Calculated properties

Crystal & Space group & Case & measured & Functional & V/N [A^3/atom] \\
\hline
CdZnZr & P4/nmm, No. 129 & - & - & r²SCAN & 19.4 \\
silver aluminium sulfide & P-4m2, No. 115 & - & AgAlS2 (P3m1): volume = 18.14 Å³/atom (diffraction) & HSE & 21.3 \\
BiHfZr & I4/mmm, No. 139 & - & - & PET-OMAD-S (machine-learned potential) & 22.9 \\
As$_{2}$BaGa$_{2}$O$_{7}$ & R32, No. 155 & - & - & MACE-MPA-0 (machine-learned potential) & 18.3 \\
Ta$_{4}$W & R-3m, No. 166 & - & - & EAM (force field) & 17.5 \\
MgLaPd2 & R-3m & - & - & GGA-PBEsol & 21.1 \\
AgAlSr$_{2}$ & Fm-3m, No. 225 & - & - & MACE-MPA-0 (machine-learned potential) & 31.8 \\
Ti2VMoN2 & Imm2 & -2% uniaxial strain along [001] & - & r²SCAN & 11.8 \\
Br$_{3}$Cl$_{3}$Rb$_{2}$Te & Cm, No. 8 & - & - & HSE12 & 34.8 \\
strontium carbonate & R3m, No. 160 & - & SrCO3 (Pnma): volume = 12.84 Å³/atom (diffraction) & r²SCAN & 12.8 \\
Cd$_{3}$Se$_{2}$Te & P3m1, No. 156 & - & - & HSE & 31.0 \\
BiLiOSr$_{2}$ & P4/mmm, No. 123 & - & - & SG4 & 23.5 \\
TiNbAl2 & P4/mmm & - & - & PET-OMAD-S (machine-learned potential) & 16.0 \\
calcium hexafluoroplumbate & R-3, No. 148 & - & - & SevenNet-l3i5 (machine-learned potential) & 13.2 \\
BrCaClCs$_{2}$I$_{2}$ & Immm, No. 71 & - & - & GGA-PBEsol & 41.1 \\
GeLi$_{2}$SnTe$_{4}$ & Fmm2, No. 42 & - & - & HSE & 31.7 \\